Computed values

orthorhombic Ta2Se5 (tantalum selenide) (#65) was studied in r²SCAN, where its volumetric mass density equals 6.309 g/cm^3, its mean distance to the closest neighbouring atom equals 2.501 Å, its a-axis length equals 5.129 Å, its lattice parameter b equals 15.61 Å, its length of lattice vector c equals 4.975 Å and its first-shell ⟨d⟩ at the Se site equals 2.541 Å.
rhombohedral rhenium hexachloride (#148) was studied in LDA, where its magnetic moment per atom equals 0.05 μB per atom.
rock-salt lanthanum bismuthide was studied in LDA+SOC, where its near-Fermi-level density of states (DOS, window half-width ≈ 0.2 eV) equals 0.219 states/eV per atom and its ⟨vF⟩ equals 4.225 10⁵ m/s.
orthorhombic Cd3Cu4O7 (cadmium copper oxide) (#44) was studied in AM05+U, where its max. atomic spin moment ms equals 0.570 Bohr magnetons.
trigonal InBiS2 (indium bismuth sulfide) (#156) (under 3 GPa) was studied in LDA (remark: doubtful), where its theoretical band-gap energy equals 0.00 eV.
Within r²SCAN, Ti2SiGe (C2/m) (+1.8% shear strain between [001] and [010]) is found to have a near-Fermi-level density of states (DOS, window half-width ≈ 0.2 eV) of 0.534 states/eV per atom, a ⟨vF⟩ of 3.794 10⁵ m/s, a strain energy of 0.842 meV/atom and a shear stress component of 0.984 GPa.
Ta3Ag3Sn2 (P4mm) was studied in PET-OMat-S (machine-learned potential), where its frequency of the lowest Γ-point optical mode (negative values denote imaginary frequencies) equals 59.23 cm^-1.
Within LDA, orthorhombic LiPbAlBi2 intermetallic (#47) (biaxial ε∥ = +1.2%, (001) plane) is found to have a theoretical band-gap energy of 0.00 eV.
Within PBE, orthorhombic Fe2Pt3Ni3 intermetallic (#25) (biaxial ε∥ = +1.6%, (001) plane) is found to have a volume of 13.4 Å^3/atom.
cubic NaIn3 intermetallic (#221) was studied in MACE-MPA-0 (machine-learned potential), where its longitudinal acoustic velocity (polycrystalline average) equals 2.571 km s⁻¹, its polycrystalline transverse sound velocity equals 1.257 km s⁻¹ and its θD from elastic constants equals 141.5 K.
Within LDA, α-cristobalite germanium dioxide is found to have a theoretical band-gap energy of 3.63 eV. Experiment gives GeO2 (rutile, P42/mnm) a band gap of 4.6 eV.
orthorhombic Na2PtO2 (sodium platinum oxide) (#71) (biaxial ε∥ = +1.2%, (001) plane) was studied in PBE (remark: doubtful), where its mh* (harmonic average over directions) equals 2.424 m₀.
Within PBEsol, B2 cobalt aluminide (#221) is found to have a volume of 11.2 Å^3/atom.
rhombohedral scandium chloride (#148) (biaxial ε∥ = +1.5%, (0001) plane) was studied in HSE06+D3(BJ), where its theoretical band-gap energy equals 5.19 eV.
gamma′-NbCo3 was studied in PBE, where its volume equals 12.0 Å^3/atom.
trigonal Ga2AlAs3 (gallium aluminum arsenide) (#156) (biaxial ε∥ = +2.4%, (0001) plane) was studied in HSE06@PBE (remark: doubtful: the step to a band edge, which was taken from another method's bands, may not hold here), where its theoretical band-gap energy equals 1.00 eV.
tetragonal K2Fe2Zn4O7 (potassium iron zinc oxide) (#136) was studied in PBE+U, where its a-axis length equals 11.01 Å and its length of lattice vector c equals 3.402 Å.
Within PBEsol, trigonal BeCdHgSe3 (beryllium cadmium mercury selenide) (#156) is found to have an elastic constant C33 of 119.1 GPa, an elastic constant C44 of 15.94 GPa, a Poisson's ratio (Voigt–Reuss–Hill average) of 0.354, a longitudinal acoustic velocity (polycrystalline average) of 3.534 km s⁻¹, a polycrystalline transverse sound velocity of 1.678 km s⁻¹ and a θD from elastic constants of 193.9 K.
monoclinic Na2Mn3O4 (sodium manganese oxide) (#15) was studied in r²SCAN, where its theoretical band gap on the k-point mesh, which may exceed the true gap (0 if below 0.1 eV) equals 0.47 eV.
Within r²SCAN, an isolated sheet of BaIn2Te4 (barium indium telluride) (cell parameters taken from BaBi2Te4) is found to have a mean distance to the closest neighbouring atom of 3.111 Å, a distance between the outermost atomic planes of 11.00 Å and an average distance from the In site to its 6 nearest neighbors of 3.102 Å.
Within MACE-MPA-0 (machine-learned potential), hexagonal YCo4Ni intermetallic (#187) is found to have a volume of 13.8 Å^3/atom.
monoclinic ordered Ge1.5Si1.5N4 (#6) (uniaxial strain ε = +1.5% along [100]) was studied in PBEsol, where its a-axis length equals 7.940 Å, its lattice parameter b equals 2.991 Å, its length of lattice vector c equals 7.839 Å, its volumetric mass density equals 4.286 g/cm^3, its mean distance to the closest neighbouring atom equals 1.773 Å and its distance from nitrogen to the closest atom in its first coordination shell equals 1.737 Å.
tetragonal SrAgSF (#129) (uniaxial strain ε = -3.6% along [001]) was studied in PBEsol (remark: doubtful), where its mean electronic dielectric constant ε∞ equals 5.379 and its n∞ (orientational average) equals 2.319.
Within r²SCAN, wurtzite aluminum antimonide (remark: without LO-TO splitting) is found to have a maximum zone-center phonon frequency (no LO-TO splitting) of 325 cm^-1. When AlSb (F-43m) is measured, the highest zone-centre phonon is 319 cm⁻¹ (infrared reststrahlen reflectivity).
β-Ge3N4 (P63/m) (-1.5% biaxial strain in the (0001) plane) was studied in HSE06, where its theoretical band-gap energy equals 3.50 eV.
Within HSE06@PBE, trigonal ordered Ga0.5Al0.5N (#156) (+3.6% (0001) biaxial strain, out-of-plane dimension fixed) is found to have a theoretical band-gap energy of 3.15 eV.
Within PBE, orthorhombic TiWO5 (titanium tungsten oxide) (#38) (uniaxial strain ε = +1.5% along [001]) is found to have a volume of 13.3 Å^3/atom.
Within r²SCAN, monoclinic Li4MnCo3O8 (lithium manganese cobalt oxide) (#10) (remark: doubtful: the run may have ended in a false, metastable or unconverged electronic or spin state) is found to have a max. atomic spin moment ms of 2.876 Bohr magnetons.
Within PBE, monoclinic ZrTa3Si4 (zirconium tantalum silicide) (#6) is found to have a near-Fermi-level density of states (DOS, window half-width ≈ 0.2 eV) of 0.483 states/eV per atom.
trigonal ordered In0.5Ga0.5P (#156) was studied in PBEsol, where its theoretical band-gap energy equals 0.43 eV. Experimentally, In0.5Ga0.5P (alloy, F-43m) has a band gap of 1.9 eV (295 K).
Within PBE, Ba2CaWO6 (I4/m) is found to have a volume of 15.2 Å^3/atom. Measurements on Ba2CaWO6 (I4/m) find a volume of 14.81 Å³/atom (diffraction).
trigonal Ba2TiVS6 (barium titanium vanadium sulfide) (#164) (biaxial ε∥ = -1%, (0001) plane) was studied in PBEsol, where its max. atomic spin moment ms equals 0.321 Bohr magnetons.